Formula	Space group	Case	Functional	Result	measured
ordered Hf0.25Ti0.75Ru	#229	-	r2SCAN	crystallographic density D_x 10.01 g/cm³; energy relative to competing phases 33 meV atom⁻¹; atomization energy per atom 6.51 eV/atom; total density of states (TDOS) at E_F 0.23 per eV per atom	-
Cl5RhSn	#14	-	HSEsol	formation energy per atom -1.0 eV/atom	-
LiPdIn2	Fm-3m	(331) surface	r2SCAN+rVV10	work function Φ 4.0 eV	-
ordered MgIn0.2Al1.8Te4	#82	-	the study of doping limits (r2SCAN+rVV10, against HSE06's band edges)	p-type doping limit above the VBM 0.90 eV; CBM energy minus n-type Fermi-level pinning energy 0.96 eV; doping limit (lesser of n-type and p-type) 0.90 eV	-
GaIr9Si3Zn5	#38	-	r2SCAN	crystallographic density D_x 15.34 g/cm³; energy relative to competing phases 36 meV atom⁻¹; atomization energy per atom 5.35 eV/atom; total density of states (TDOS) at E_F 0.14 per eV per atom	-
B3Nb2Sb (001) surface	#74	slab: large	RPBE	DFT-RPBE adsorption energy E_ads of H 0.45 eV	-
nickel monoaluminide (NiAl)	#62	-	r2SCAN	formation energy per atom -0.6 eV/atom	NiAl (Pm-3m): formation enthalpy -133 kJ/mol, or -0.687 eV per atom (give or take 0.018, at room temperature, by solution calorimetry)
Sc3AsSe3	I4132	-	r2SCAN+rVV10	modulus of elasticity in shear 43 GPa; Young's modulus (Y) 106 GPa	-